DFT results

compound & space group & system & theory & remark & result & measured \\
\hline
TaF5 & I4/mmm & - & r2SCAN+rVV10 & - & bulk modulus 28 GPa & - \\
hafnium nickel silicide (HfNiSi) & Pnma, #62 & - & PBEsol & - & D_calc 10.31 g/cm³; density of states at the Fermi level 0.15 per eV per atom & - \\
Hg₃(BO₃)₂ & P1̄, #2 & - & HSE06 & - & computed E_gap 3.7 eV & - \\
LaBi & Fm-3m & no spin & r2SCAN & - & formation energy -1.3 eV atom⁻¹ & LaBi (NaCl type, Fm-3m): formation enthalpy = -53 kcal/mol, or -1.15 eV/atom \\
CaBeSiO₄ & P6₃, #173 & - & r2SCAN & - & D_calc 3.03 g/cm³; energy relative to competing phases 22 meV atom⁻¹; cohesive energy E_c 6.31 eV atom⁻¹ & - \\
BaLuAuSe3 & Cmcm & - & r2SCAN+rVV10 & - & D_calc 8.01 g/cm³; energy relative to competing phases 38 meV atom⁻¹; cohesive energy E_c 4.81 eV atom⁻¹ & - \\
vanadium chromium phosphide (VCrP) & P4/nmm, #129 & no spin & PBE & - & G 59 GPa; tensile modulus 162 GPa & - \\
Ag3Ti3I14 & P1 & - & r2SCAN+rVV10 & the magnetic order is undecided & magnetic moment per atom 0.1 μ_B/atom & - \\
WOs₂Rh₂ intermetallic & Cmcm, #63 & - & r2SCAN & - & mean atomic volume 14 Å³ per atom & - \\
potassium thallium yttrium chloride (KTl₂YCl₆) & Fm3̄m, #225 & - & r2SCAN0 & - & computed E_gap 6.1 eV & - \\
sodium chromium hydride (NaCrH₄) & C2/c, #15 & - & r2SCAN & - & magnetic moment per atom 0.0 μ_B/atom & - \\
Cs₂S₂O₆ & P6₃mc, #186 & - & PBE & - & mean atomic volume 23 Å³ per atom & volume = 20.19 Å³/atom (diffraction) \\